Q: What does DFT-PBE give for W3MoSe8 [P-6m2] (at 8 GPa)?
A: The calculated Eg^dir is 1.338 eV.

Q: What does HSE06@PBE give for a sheet of Ge4SSeTe2?
A: The calculated Eg^dir is 1.157 eV.

Q: What does HSE03 give for TiSi2C3 [P63mc, hexagonal]?
A: The calculated Eg^dir is 1.761 eV.

Task: estimate the HSE06@PBE result for GaInP2 [P3m1].
Answer: calculated Eg^dir 1.501 eV
As measured, Ga0.5In0.5P (alloy, F-43m) has a band gap of 1.9 eV (298 K, direct, random alloy (disordered Ga/In)).

Task: estimate the HSE06@PBE result for a sheet of BiSbIBr5 (under an in-plane biaxial strain of +2.25%).
Answer: calculated Eg^dir 3.204 eV

Q: What does DFT-PBE give for YScAlN3 [Imm2, orthorhombic]?
A: The calculated Eg^dir is 1.108 eV.

Task: estimate the GW (G₀W₀@PBE) result for ZrO2 [P42/nmc] (at 4 GPa).
Answer: calculated Eg^dir 5.632 eV
As measured, ZrO2 (tetragonal, P42/nmc) has a smallest direct gap of 5.87 eV (film, nanostructure, 5 nm layers in Al2O3 nanolaminate, Al2O3 absorption subtracted, optical transmission and reflection).

Q: What does GW (G₀W₀@PBE) give for MgSiNSb [P3m1, trigonal]?
A: The calculated Eg^dir is 0.797 eV.

Task: estimate the GW (G₀W₀@PBE) result for MgBe2As2 [P-3m1, trigonal].
Answer: calculated Eg^dir 3.202 eV

Task: estimate the rSCAN result for Ga4PAs3 [P-43m, cubic].
Answer: calculated Eg^dir 1.222 eV
Experimentally, Ga4PAs3 (alloy, F-43m) has a band gap of 1.72 eV (film, photoluminescence).

Task: estimate the GW (G₀W₀@PBEsol) result for TiPtSi [F-43m, cubic] ((001)-plane biaxial strain: -0.8%).
Answer: calculated Eg^dir 2.282 eV

Task: estimate the RPBE result for Ga3AlO6 [Cm, monoclinic] ((100) biaxial strain, ε∥ = +1%, ε⊥ = 0).
Answer: calculated Eg^dir 2.457 eV
Measurements on Al0.5Ga1.5O3 (alloy, monoclinic beta, C2/m) find a band gap of 5.15 eV (film, XPS energy loss onset).

Task: estimate the HSE06@PBE result for 19H-carborundum [P3m1, trigonal] (+1.5% [0001] uniaxial strain).
Answer: calculated Eg^dir 4.144 eV
As measured, unstrained SiC (3C, F-43m) has a smallest direct gap of 6.0 eV (298 K).

Q: What does WC give for PbZrO3 (lead zirconium oxide) [Amm2, orthorhombic]?
A: The calculated Eg^dir is 2.841 eV.

Q: What does HSE06@PBE give for Na3As-type trisodium antimonide ((0001) biaxial strain, ε∥ = +1.6%, ε⊥ = 0)?
A: The calculated Eg^dir is 0.961 eV.
Measurements on Na3Sb (hexagonal, Na3As type, P63/mmc) find a band gap of 1.1 eV (n-type).

Task: estimate the LAK result for Na3SbO3 [I-43m, cubic].
Answer: calculated Eg^dir 3.485 eV